Simulation summary

Q: What does MACE-MPA-0 (machine-learned potential) give for the cobalt nickel boride CoNi₃B₂ in #42?
A: The average volume per atom is 8.8 Å3/atom.

Q: What does DFT-PBE give for the zinc aluminum indium selenide ZnAlInSe₄ in #82?
A: The θ_D from elastic constants is 228.5 K.

Task: estimate the DFT-PBE result for a neutral Zr vacancy defect in a sheet of hafnium zirconium titanium selenide HfZrTiSe₆ (36-atom supercell).
Answer: thickness excluding van der Waals radii 3.169 angstrom, mean radial displacement of the defect's first coordination shell (positive outward) -0.061 angstrom and maximum change in position of a host atom 0.123 angstrom

Task: estimate the DFT-PBE result for the (11-20) surface of PtCuAl3 in P3m1 (4.2 Å film).
Answer: work function 4.62 eV

Q: What does DFT-PBE give for the LiSbSe₂ (010) surface in #11 (film 14.4 angstroms in thickness)?
A: The calculated E_gap is 0.37 eV.

Q: What does DFT-r2SCAN give for a (11-20)-oriented surface of ZrTi₂ intermetallic in #187 (film 7.0 angstroms in thickness)?
A: The mean nearest-neighbour distance is 2.761 angstrom, the vertical distance between the film's topmost and bottommost nuclei is 4.827 angstrom and the shortest interatomic distance is 2.606 angstrom.

Task: estimate the MACE-MPA-0+D3(BJ) (machine-learned potential) result for SnO2 in P42/nmc.
Answer: average volume per atom 11.5 Å3/atom
In experiments on SnO2 (P42/mnm), the volume is 11.91 Å³/atom (diffraction).

Q: What does DFT-PBEsol give for a Pb dopant on an Al site (next to 2 As and 2 P) in Al₄P₃As in #38 (25% Pb doping)?
A: The calculated E_LUMO − E_HOMO is 0.000 eV.

Q: What does DFT-PBE give for the B2 LuAu (110) surface (film 20.0 angstroms in thickness)?
A: The mean nearest-neighbour distance is 3.020 angstrom, the vertical distance between the film's topmost and bottommost nuclei is 17.48 angstrom and the shortest interatomic distance is 2.942 angstrom.

Task: estimate the DFT-PBE result for a (11-20)-oriented surface of titanium molybdenum carbide TiMoC in #156 (film 7.5 angstroms in thickness).
Answer: mean nearest-neighbour distance 2.056 angstrom, vertical distance between the film's topmost and bottommost nuclei 5.978 angstrom and shortest interatomic distance 1.990 angstrom

Q: What does PET-OMat-S (machine-learned potential) give for a Sb dopant on a Se site in Sr₂SeS in #123 (on 1 of 8 sublattice sites)?
A: The substitution energy E_sub is 3.37 eV.

Task: estimate the DFT-PBE result for the C49 HfSi₂ (001) surface (film 7.3 angstroms in thickness) (remark: doubtful: it includes the strain energy of another functional's geometry).
Answer: surface energy σ 1.56 J m⁻²

Q: What does vdW-DF-C09 give for the hafnium titanium carbide HfTiC in #160?
A: The average volume per atom is 14.4 Å3/atom.

Q: What does DFT-PBEsol give for a Pb dopant on an In site (site 2 of 3) in Th₃In₅ intermetallic in #63 (on 1 of 20 sublattice sites)?
A: The DOS near E_F (about ±0.4 eV) is 0.559 states/eV per atom.

Q: What does DFT-PBE give for the potassium gold tin germanide K₂Au₈Sn₃Ge in #42?
A: The ρ_calc is 10.23 g/cm^3, the mean nearest-neighbour distance is 2.854 angstrom, the a-axis lattice constant is 8.298 angstrom, the lattice parameter b is 12.72 angstrom, the cell length c is 12.81 angstrom and the average distance from Sn to its 8 nearest neighbors is 2.947 angstrom.

Task: estimate the DFT (LDA) result for a neutral Hf vacancy defect (4-fold site) in Hf₂SnSiO₈ in #119 (vs. pure elements, 24 atoms/cell).
Answer: energy of formation 18.11 eV